Calculated properties

At the DFT-r2SCAN level, MgZr₂Ru₅B₂ [P4/mbm] shows a ΔH_f of -0.52 eV per atom.
At the DFT-r2SCAN level, OsTe₂ [Pa-3] shows a ΔH_f of -0.13 eV per atom.
According to r²SCAN+rVV10, LuBiCl₆ [C2] has a ΔH_f of -1.91 eV per atom.
According to DFT-r2SCAN, antifluorite Sr₂Si has a ΔH_f of -0.46 eV per atom. Experimentally, Sr2Si (Pnma) has a formation enthalpy of -119.1 kJ/mol (powder, 298 K, Knudsen effusion mass spectrometry and weight loss).
According to r²SCAN+rVV10, Cs₂LiPuCl₆ [Fm-3m] has a ΔH_f of -2.42 eV per atom.
According to DFT-r2SCAN, Ca₃Ag₉Ga₂ [Immm] has a ΔH_f of -0.20 eV per atom.
According to r²SCAN+rVV10, HoErCBr₂ [P3m1] has a ΔH_f of -1.59 eV per atom.
At the DFT-r2SCAN level, Ba4Pd3Si [Pmm2] shows a ΔH_f of -0.55 eV per atom.